Calculated properties

Crystal & Space group & Case & Theory & Remark & Result & lab value \\
\hline
V2SiGe & Fm-3m & at 12 GPa & optB88-vdW & - & volume 13.0 Å³/atom & - \\
MnSrNa$_{2}$P$_{2}$O$_{8}$ & P$\bar{3}$m1, No. 164 & in the unit cell of Na$_{2}$BaMnP$_{2}$O$_{8}$ & r2SCAN & - & largest spin moment on one atom 4.581 μB & - \\
pyrite-type LiO$_{2}$ & - & external pressure of 5 GPa & PET-MAD-S 1.6 (machine-learned potential) & - & volume 8.5 Å³/atom & LiO2 (Fm-3m) at ambient pressure: volume = 8.59 Å³/atom (diffraction) \\
MnFePt4Ga2 & P4/mmm & - & HSE06 & doubtful: it includes the strain energy of another functional's geometry & formation energy -0.75 eV/atom & - \\
Zr$_{3}$HfSi$_{8}$ & P$\bar{1}$, No. 2 & - & PET-MAD-S 1.6 (machine-learned potential) & - & bulk modulus 125 GPa & - \\
Pb$_{2}$RuMnGd & I$\bar{4}$m2, No. 119 & - & r2SCAN & - & density of states within about 0.2 eV of the Fermi level 0.400 states/eV per atom; spin polarisation near the Fermi level 5.77 %; largest spin moment on one atom 6.949 μB & - \\
Ru$_{3}$AgNi$_{2}$Pt$_{2}$ & I4mm, No. 107 & - & SG4 & - & density of states within about 0.4 eV of the Fermi level 1.545 states/eV per atom & - \\
Hf$_{2}$OBr$_{5}$ & I4/mmm, No. 139 & - & HSE06 & doubtful: it includes the strain energy of another functional's geometry & formation energy -1.69 eV/atom & - \\